First-principles data

1. Ag3Cu3Sn2 in Pm, No. 6: PBE+D3 density of states N(E) averaged over approximately EF ± 0.4 eV 0.241 states/eV per atom
2. Si, (111) surface, H-passivated thin film, t = 15.8 Å: HSE06@PBE electron affinity 3.6 eV
3. ordered Ga0.5In0.5As0.5Sb0.5 in R3m, No. 160, (11-20) surface, 4.3-Å-thick slab: DFT (PBE) computed band gap 1.3 eV
4. TiHfCN in P4/mmm, No. 123, substitutional bismuth impurity at the titanium site, 1 out of 8: MACE-MPA-0 (machine-learned potential) substitutional energy 7.6 eV
5. TaWMoN3 in P3m1, neutral Mo vacancy, 24-atom cell: DFT (PBE) density of states N(E) averaged over approximately EF ± 0.4 eV 0.278 states/eV per atom
6. Y2Ru3Co in R-3m, neutral Ru vacancy, 24-atom cell, from the pure elements: MACE-MPA-0 (machine-learned potential) formation energy 1.7 eV
7. CuCrSe2 in R3m, (11-20) surface, 7.4 Å film: SevenNet-l3i5 (machine-learned potential) surface energy σ 0.5 J/m^2
8. ZrTiO4 in I-4m2, (100) surface, 3.9 Å film: HSEsol computed band gap 5.2 eV; vs measured: bulk ZrTiO4 (alloy, Pbcn): band gap = 3.65 eV (diffuse reflectance at room temperature)